Calculated properties

Q: What does r2SCAN give for Ge2Rh4Y (101) (space group No. 62)?
A: The surface energy is 1.74 J/m2.

Q: What does r2SCAN, with HSE06's ε∞ give for FeO6SbZr (space group No. 14)?
A: The highest vibration at Γ, with the longitudinal shift is 786 cm⁻¹ and the largest principal refractive index is 2.17.

Q: What does HSE06 give for As2BiHoO8 (space group No. 119)?
A: The volume is 13.6 Å³/atom.

Q: What does r2SCAN give for PbB4O7 (space group Pmn21)?
A: The lattice thermal conductivity in its best direction at 300 K by the Boltzmann equation in r2SCAN is 10.58 W/(m K).

Task: estimate the r2SCAN+rVV10 result for Cu2RbSe4Ta (space group No. 40).
Answer: volume 26.0 Å³/atom
Experimentally, Cu2RbSe4Ta (Ama2) has a volume of 26.66 Å³/atom (diffraction).

Task: estimate the r2SCAN result for C3OTi4 (01-15) (space group No. 166).
Answer: work function 3.70 eV

Task: estimate the strained cells' levels (r2SCAN, without spin-orbit coupling) result for LiInO2 (space group I41/amd).
Answer: holes' deformation potential 1.5 eV

Q: What does r2SCAN+rVV10 give for CaCd2SSe2 (space group No. 36)?
A: The density is 4.31 g/cm³, the energy above competing phases is 139 meV/atom and the cohesive energy is 3.40 eV/atom.

Task: estimate the r2SCAN result for Ga5RhTi6 (space group No. 71).
Answer: largest atomic moment 0.47 μB, magnetisation 0.00 T and size of the spin polarisation at Fermi level 0.00 %

Task: estimate the r2SCAN result for MgTi2N3 (space group P-3m1).
Answer: volume 9.7 Å³/atom

Q: What does Boltzmann equation in r2SCAN give for AgCd2AlS4 (space group I-4)?
A: The share of the lattice thermal conductivity that is tunnelling between modes at 300 K by the Boltzmann equation in r2SCAN is 6.09 %, the ratio of the best direction's lattice thermal conductivity to the worst's at 300 K by the Boltzmann equation in r2SCAN is 1.18, the lattice thermal conductivity in its worst direction at 300 K by the Boltzmann equation in r2SCAN is 1.56 W/(m K), the mean width of the phonons, as a share of their frequency, at 300 K by the Boltzmann equation in r2SCAN is 3.01 % and the mean lattice thermal conductivity at 300 K by the Boltzmann equation in r2SCAN is 1.75 W/(m K).

Task: estimate the r2SCAN+rVV10 result for Ge2O6Sn (space group No. 136).
Answer: volume 10.1 Å³/atom

Q: What does r2SCAN give for Ba2N2Br (space group C2/c)?
A: The density is 5.08 g/cm³, the energy above competing phases is -54 meV/atom, the cohesive energy is 4.32 eV/atom and the states at Fermi level is 0.35 per eV per atom.

Q: What does AMSET without the carriers' screening of phonons (r2SCAN's bands fitted to HSE06's, with spin-orbit coupling) give for CaBi2Te4 (space group R-3m)?
A: The share of polar phonons in the pure crystal's scattering of holes at 600 K is 92 %, the ratio of the best axis's peak power factor with holes at 600 K by AMSET to the worst axis's at that doping is 5.6, the peak power factor with holes at 600 K by AMSET along the best axis is 4.4 μW/(cm K²), the conductivity with 10¹⁹ holes per cm³ at 600 K by AMSET is 67 S/cm and the mobility with 10¹⁹ holes per cm³ at 600 K by AMSET is 27 cm²/(V s).

Task: estimate the r2SCAN result for Hf3Rh (space group No. 121).
Answer: root-mean-square Fermi velocity 1.44 10⁵ m/s, plasma frequency along a 1.52 eV, plasma frequency along b 1.52 eV and plasma frequency along c 2.21 eV

Q: What does r2SCAN give for Co3Ho2Tm2 (space group No. 166)?
A: The bulk modulus is 64 GPa.